Computed values

formula; symmetry; system; expt.; functional; remark; result
trigonal CGe7; No. 156; -; -; r2SCAN; -; "lattice constant a 3.826 Å; lattice constant c 12.69 Å"
monoclinic C2CoN2S2; No. 12; -; -; r²SCAN+rVV10; -; calculated gap between filled and empty levels 0.081 eV
HfSi2N4; Cc; C substituting for N (site 1 of 4), 1 in 16; -; LDA; -; "calculated widest gap near the Fermi level 1.013 eV; calculated gap between filled and empty levels 0.298 eV"
chalcopyrite copper gallium diselenide(110) surface; -; 7.9 Å thick film; bulk CuGaSe2 (chalcopyrite, I-42d): band gap = 1.68 eV; r²SCAN+D3(BJ); -; calculated band gap 1.40 eV
Pt2Mo-type MoNi2(001) surface; No. 71; 7.6 Å thick film; -; PBE; -; work function 5.15 eV
orthorhombic magnesium lead sulfide MgPbS2(010) surface; No. 59; 14.2 Å thick film; -; PBEsol; -; calculated smallest direct gap 1.549 eV
monoclinic zirconium tin selenide ZrSnSe4; No. 10; freestanding sheet, 1 layer thick; -; LDA; doubtful: it includes the strain energy of another functional's geometry; formation energy -0.72 eV per atom
Mn2AlB2 MAB phase; Cmmm; (100) surface, 10.1 Å film; -; PBE; -; work function 4.51 eV
wurtzite tin carbide(10-10) surface; -; 15.4 Å thick hydrogen-passivated film; -; HSE06; -; ionization potential 4.92 eV
trigonal titanium tungsten nitride TiWN; No. 156; -; -; PBEsol; -; "lattice constant a 2.980 Å; lattice constant c 4.657 Å"
C40 TaSi2; P6422; (0001) surface, 6.6 Å film; -; PBEsol; -; "mean distance to the nearest neighbour 2.587 Å; distance between the film's outermost nuclei 4.510 Å; shortest distance between two atoms 2.538 Å"
quaternary Heusler CoFeSiV(110) surface; -; 6.0 Å thick film; -; SevenNet-0 (machine-learned potential); -; surface energy 1.72 J/m²
CrSeTe; P3m1; -; -; PET-OMat-S (machine-learned potential); doubtful: it includes the strain energy of another functional's geometry; formation energy -0.33 eV per atom
ilmenite potassium metaantimonate(11-20) surface; -; 5.5 Å thick film; -; PBE+D3(BJ); -; electron affinity 3.58 eV
monoclinic intermetallic NiAgAl2(010) surface; No. 12; 5.7 Å thick film; -; EAM (force field); -; surface energy 1.27 J/m²
GaAlP2; Pmc21; (010) surface, 13.3 Å film; -; PBE+D3; -; ionization potential 5.43 eV
In2TeS; P3m1; -; -; PBE+D3(BJ); -; elastic constant C44 10.02 GPa
ZrVSi2; Pmn21; -; -; WC; doubtful: it includes the strain energy of another functional's geometry; formation energy -0.68 eV per atom
Fe2SSe; P4mm; -; -; PBEsol; -; "density of states within about 0.2 eV of the Fermi level 0.637 states/eV per atom; mean Fermi velocity 2.746 10⁵ m/s"
orthorhombic GeSi5; No. 44; neutral missing Ge atom, Ge-rich environment, 30 atoms per supercell; -; PBE; doubtful: it includes the strain energy of another functional's geometry; formation energy 3.37 eV
tetragonal titanium nickel arsenide TiNi4As2; No. 136; -; -; PBEsol; -; density of states within about 0.4 eV of the Fermi level 0.802 states/eV per atom
tetragonal BiOBr; P4/nmm; neutral Br vacancy, 24-atom cell; undoped BiOBr (P4/nmm): band gap = 2.65 eV (powder, diffuse-reflectance absorption edge); HSEsol; -; "calculated widest gap near the Fermi level 2.660 eV; calculated gap between filled and empty levels 0.000 eV"
HfC (hafnium carbide); -; (110) surface slab, thickness ≈ 14 Å; -; PBEsol; doubtful; density of states within about 0.2 eV of the Fermi level 0.310 states/eV per atom
rhombohedral Al4GaP3Sb2; No. 160; -; -; PBEsol; -; volume 23.7 Å³ per atom
reidite (zirconium silicate); -; (001) surface, 13.3 Å thick film; -; PBE+rVV10L; -; electron affinity 3.44 eV
hexagonal PbBr2 (lead bromide); No. 186; freestanding sheet, 1 layer thick; bulk PbBr2 (Pnma): band gap = 4.1 eV (8 K, two-photon excitation spectroscopy); LDA; -; calculated band gap 2.59 eV
cubic cesium potassium tin chloride CsKSnCl6(110) surface; No. 216; 7.4 Å thick film; -; PBE+D3(BJ); -; electron affinity 4.53 eV
TlInP2; Cm; Si substituting for In, under -2% of biaxial strain in the (11-20) plane ({110} on the underlying cubic axes), 1 in 9; -; PET-OMAD-S (machine-learned potential); -; substitution energy 0.13 eV
monoclinic rubidium potassium fluoride RbK5F6; No. 12; -; -; PET-MAD-S 1.6+D3(BJ) (machine-learned potential); -; formation energy -3.00 eV per atom
rhombohedral magnesium zinc oxide MgZnO2; No. 160; La atom occupying a Mg lattice site (site 1 of 2), 1-in-8 replacement; -; PBE; doubtful: it includes the strain energy of another functional's geometry; substitution energy 0.36 eV
monoclinic Al7As2InP2Sb4; No. 8; -; -; PBE+D3; -; formation energy -0.31 eV per atom
InGaAlN3; P3m1; (11-20) surface, 8.2 Å film; -; HSE06@PBE; -; electron affinity 4.21 eV